DFT results

## As1 Bi1 Se1 Te2 (No. 160), sheet, 1 monolayer
PBE+D3(BJ) results
calculated band gap: 0.8 eV

## As2 Se3 (No. 12), sheet, N = 3 layers
SCAN results
calculated band gap: 0.8 eV
measured: As2 Se3 (P21/c): band gap = 1.99 eV (an indirect gap, at 10 K, by electroabsorption, on a single crystal)

## K1 Na1 Te1 (No. 62), (001) surface plane, slab thickness = 18.7 Å
PBEsol+D3(BJ) results
calculated band gap: 1.8 eV

## K1 S2 Y1 (No. 166)
r2SCAN results
calculated band gap: 2.8 eV
measured: K1 S2 Y1 (R-3m): optical gap = 4.01 eV (at room temperature, from photoluminescence excitation spectra, on an Eu-doped single crystal)

## Ge1 Hf1 O8 Si1 Ti1 (No. 6)
PBE0 results
calculated band gap: 4.3 eV

## monoclinic InSe (No. 12)
PBE0@PBE results
calculated band gap: 1.7 eV
measured: InSe (γ): band gap = 1.25 eV (direct, bulk)

## Al4 Sr1 (No. 139), (100) surface plane, slab thickness = 6.7 Å
RPBE results
calculated band gap: 0.0 eV

## Cl6 Lu1 Y1 (No. 5), sheet, N = 3 layers
PBE+D3(BJ) results
calculated band gap: 4.8 eV

## antifluorite Na2Te, (111) surface plane, slab thickness = 8.2 Å
PBE0@PBE results
calculated band gap: 3.7 eV

## antiferrodistortive SrTiO3
r2SCAN results
calculated band gap: 2.3 eV
measured: band gap = 3.22 eV (perovskite, single crystal, 8 K, photoluminescence)

## MnAlGe, (100) film, about 10 Å thick, with Cr for the outermost Mn
vdW-DF2 results
calculated band gap: 0.0 eV

## As2 Mn1 Nb1, (10-10) film, ~9 Å thick
PBEsol results
calculated band gap: 0.0 eV

## Co1 Pd1 (No. 12), (001) surface plane, slab thickness = 8.7 Å
r2SCAN results
calculated band gap: 0.0 eV
measured: bulk Pd0.5Co0.5 (alloy): band gap = 0 eV (metallic, no gap)

## SiO2, (10-10) film, about 7 Å thick, with Se for the outermost O
PBE results
calculated band gap: 1.4 eV

## beta-Si3N4, (0001) surface plane, slab thickness = 7.3 Å
HSE06@PBE results
calculated band gap: 3.3 eV
measured: bulk Si3N4 (amorphous): band gap = 5.0 eV (stoichiometric)

## Mg1 O1 (No. 216)
PBE0 results
calculated band gap: 5.9 eV
measured: Mg1 O1 (Fm-3m): band gap = 7.7 eV (approximate)